Calculated properties

Mg2SSe (P-4m2) was studied in DFT (PBE), where its lowest ω_opt(Γ) (< 0 if imaginary) equals 103.1 cm^-1, its relative permittivity ε_r (electronic contribution, averaged over directions) equals 4.344, its direction-averaged n(0) equals 2.084 and its optical birefringence (extraordinary minus ordinary) equals 0.002.
Within AM05, MgAl (R-3m) (+0.5% uniaxial strain along [1-100]) is found to have a density of states within about 0.2 eV of the Fermi energy of 0.414 states/eV per atom and a ⟨v_F⟩ of 11.80 10⁵ m/s.
ZrMo2N3 (P6_322) (-1.2% isotropic strain within the (11-20) plane) was studied in DFT-LDA, where its density of states within about 0.4 eV of the Fermi energy equals 0.401 states/eV per atom, its E_strained − E_unstrained equals 5.955 meV/atom and its direction-averaged in-plane stress σ_ip (positive for tension) equals -7.583 GPa.
Within DFT-LDA, SnSiS4 (P-3m1) is found to have an E_form of 0.21 eV per atom.
Ti3Pd5 (P4/mmm) was studied in PET-OMat-S (machine-learned potential), where its average volume per atom equals 15.7 Å3/atom.
BaSrTi2O6 (Fm-3m) was studied in DFT (PBEsol), where its E_form equals -3.24 eV per atom.
Nb2CN (R-3m) was studied in DFT (PBE), where its density of states within about 0.2 eV of the Fermi energy equals 0.314 states/eV per atom and its ⟨v_F⟩ equals 7.241 10⁵ m/s.
HfNb2N3 (P2/m) was studied in AM05, where its density of states within about 0.4 eV of the Fermi energy equals 0.406 states/eV per atom.
Within DFT (PBE), WNbS2Se2 (P-6m2) is found to have a density of states within about 0.2 eV of the Fermi energy of 0.472 states/eV per atom.
SiSn (Imm2) (-1.2% isotropic strain within the (001) plane) was studied in MACE-MPA-0 (machine-learned potential), where its average volume per atom equals 27.0 Å3/atom.
Within r²SCAN+D3(BJ), In3Ga2P2As3 (R3m) (remark: doubtful: the gap is so narrow that the bands may be crossed or inverted) is found to have a calculated smallest valence-to-conduction band gap at the same k-point of 0.110 eV.
Within DFT (PBEsol), Mg3Cu2P2S (P4/mmm) is found to have an E_form of -0.59 eV per atom.
Within rev-vdW-DF2, H2TeO4 (P212121) is found to have a calculated E_gap of 1.49 eV.
Cu6TeSe5 (P3m1) (+1% isotropic strain within the (0001) plane) was studied in DFT-LDA, where its density of states within about 0.4 eV of the Fermi energy equals 0.362 states/eV per atom.
MgZn4O5 (R3m) was studied in DFT (PBEsol), where its directionally averaged hole effective mass (harmonic mean) equals 0.539 mₑ.
NiZnAl2 (P2_1/m) (+1% isotropic strain within the (010) plane) was studied in PET-OMat-S (machine-learned potential), where its average volume per atom equals 14.4 Å3/atom.
W2TaN3 (P-6m2) was studied in DFT (PBEsol), where its average volume per atom equals 10.3 Å3/atom.
CdI2-type PtSe2 (-3% isotropic strain within the (0001) plane) was studied in rev-vdW-DF2 (remark: without LO-TO splitting), where its highest optical phonon frequency at Γ equals 223 cm^-1.
Lu4PO4Cl (C2/m) was studied in SevenNet-0 (machine-learned potential) (remark: without LO-TO splitting), where its highest optical phonon frequency at Γ equals 556 cm^-1.
TiPtS2Se2 (P-3m1) (+2% isotropic strain within the (0001) plane) was studied in GFN1-xTB (tight binding) (remark: doubtful: it relaxed to a cell whose proportions differ from the given one's by over 8%), where its average volume per atom equals 18.2 Å3/atom.
Within hybrid DFT (HSE06), Ba2SrWO6 (R-3) (+1% uniaxial strain along [0001]) is found to have a calculated E_gap of 4.45 eV.
Ag2MnC2O6 (P2_1/c) was studied in PBE+U, where its average volume per atom equals 16.7 Å3/atom.
Within MACE-MPA-0 (machine-learned potential), TiWCo4 (F-43m) is found to have an incompressibility of 209 GPa.
MnGeO3 (R3c) (-3.6% (0001) biaxial strain, out-of-plane dimension fixed) was studied in DFT (PBE), where its avg. NN distance r_NN equals 1.900 angstrom, its smallest first-neighbour distance of oxygen equals 1.869 angstrom and its maximum first-shell O–neighbour separation r_max equals 2.281 angstrom.
Within DFT (PBEsol), Mn2SeTe (P2/m) (uniaxial [001] strain of +3%) is found to have a total magnetic moment per atom of 0.00 μB per atom.
SiC (P6_3mc) (-1% isotropic strain within the (0001) plane) was studied in DFT (PBE), where its calculated E_gap equals 1.91 eV. In experiments on unstrained SiC (phase not stated), the band gap is 3.26 eV.
Within PET-OMat-S (machine-learned potential), Au5Bi (R32) is found to have an average volume per atom of 19.9 Å3/atom.
Zn5Se2Te3 (I-4m2) was studied in DFT-LDA, where its calculated smallest valence-to-conduction band gap at the same k-point equals 1.041 eV.
Within HSE06@PBE, Sn4S5Se3 (Cm) (uniaxial [010] strain of -3.6%) is found to have a calculated E_gap of 0.90 eV. In the lab, unstrained SnS1.25Se0.75 (alloy, P-3m1) shows an optical gap of 1.71 eV (300 K, piezoreflectance).
YTiO3 (P63/mmc) (on the lattice of YScO3) was studied in DFT (PBE), where its density of states within about 0.2 eV of the Fermi energy equals 0.578 states/eV per atom, its spin polarization ratio near the Fermi energy equals 51.58 % and its maximum local spin moment equals 0.206 Bohr magnetons. In the lab, unstrained YTiO3 (Pnma) shows an ordered moment of 0.77 μB (powder, for Ti, low temperature, neutron diffraction).
A free-standing 2D crystal of PbGeCTe (strained +2% along both in-plane axes) was studied in DFT-LDA (remark: doubtful), where its E_strained − E_unstrained equals 14.11 meV/atom.
PtPd5 (Pmmm) was studied in EAM (force field) (remark: without LO-TO splitting), where its highest optical phonon frequency at Γ equals 212 cm^-1.